Simulation summary

According to r²SCAN, Li$_2$MgGeTe$_4$ (space group I$\bar{4}$, no. 82) has a volume per atom of 31.5 Å³ per atom.

At the r²SCAN level, Ta$_3$V$_7$Si$_6$ (space group P$\bar{6}$2m, no. 189) shows a volume per atom of 13.9 Å³ per atom.

At the r²SCAN level, YZrF$_7$ (space group P2$_1$, no. 4) shows a volume per atom of 15.5 Å³ per atom.

At the r²SCAN level, GaTh$_5$Se$_4$ (space group I4/m, no. 87) shows a volume per atom of 26.9 Å³ per atom.

At the r²SCAN level, Fe$_4$Co$_8$Ga$_3$Ge (space group R$\bar{3}$m, no. 166) shows a volume per atom of 11.4 Å³ per atom.

At the r²SCAN level, ordered Sr$_{0.75}$Ca$_{0.25}$TiO$_3$ (space group Pm, no. 6) shows a volume per atom of 11.8 Å³ per atom.

According to r²SCAN, Fe$_2$Pt (space group I4$_1$/amd, no. 141) has a volume per atom of 13.4 Å³ per atom.

At the r²SCAN level, Mg$_8$V$_5$O$_{16}$ (space group P1, no. 1) shows a volume per atom of 10.1 Å³ per atom.

At the r²SCAN level, CaPtGa$_2$ (space group Cmcm, no. 63) shows a volume per atom of 19.1 Å³ per atom.

According to r2SCAN+rVV10, La3GeI3 (space group I4132) has a volume per atom of 36.1 Å³ per atom. Measurements on it find a volume of 35.75 Å³/atom (diffraction).

According to HSE06+D3, CdSiSb2 (space group I-42d) has a volume per atom of 28.8 Å³ per atom.

At the r2SCAN+rVV10 level, K$_2$Ag$_2$SnSe$_4$ (space group P2/c, no. 13) shows a volume per atom of 27.5 Å³ per atom. In experiments on it, the volume is 27.74 Å³/atom (diffraction).

According to r²SCAN, AgIn$_5$S$_8$ (space group Pmma, no. 51) (spin polarization neglected) has a volume per atom of 23.1 Å³ per atom.

According to r²SCAN, Ca$_3$AsN (space group Pnma, no. 62) has a volume per atom of 21.3 Å³ per atom. When it is measured, the volume is 21.54 Å³/atom (diffraction).

At the r²SCAN level, La3Al2O7 (space group I4/mmm) shows a volume per atom of 12.0 Å³ per atom.

At the r2SCAN+rVV10 level, Na$_2$GaH$_5$ (space group I4$_1$/amd, no. 141) shows a volume per atom of 14.2 Å³ per atom.